First-principles data

* Cl4HgTi2 (space group C2/m), P = 2 GPa: HSE12s theoretical direct gap Eg,dir 0.789 eV
* Mg3O4V (space group P2/c), (100) biaxial strain, ε = -3.6%: GW (G0W0@r2SCAN) theoretical direct gap Eg,dir 3.645 eV
* IrLiSnZr (space group F-43m): HSE06 theoretical direct gap Eg,dir 2.671 eV, hole conductivity effective mass (directional harmonic mean) 0.594 m₀, Hill-averaged shear modulus GH 85.76 GPa, aggregate Young's modulus Y (VRH) 217.4 GPa, C11 233.7 GPa, C12 116.8 GPa
* BN (space group Fmm2), +2.25% shear strain between [001] and [100]: HSE06 theoretical direct gap Eg,dir 5.921 eV [measured: BN (hexagonal (layered), P63/mmc): smallest direct gap 6.42 eV (film, 300 K, photocurrent excitation spectroscopy)]
* Li2InGaSe4 (space group I-4), at 4.5 GPa: B3LYP theoretical direct gap Eg,dir 3.288 eV
* MgTe2Zn (space group R3m), +1.5% biaxial strain in (0001), no Poisson relaxation: HSE06 theoretical direct gap Eg,dir 2.126 eV
* Cd5Hg2S6Se (space group Imm2), -2% uniaxial strain along [100]: r2SCAN-L theoretical direct gap Eg,dir 0.458 eV
* ilmenite-type ZnGeO3 (space group R-3), +3% biaxial strain in the (11-20) plane: RS-DDH theoretical direct gap Eg,dir 4.906 eV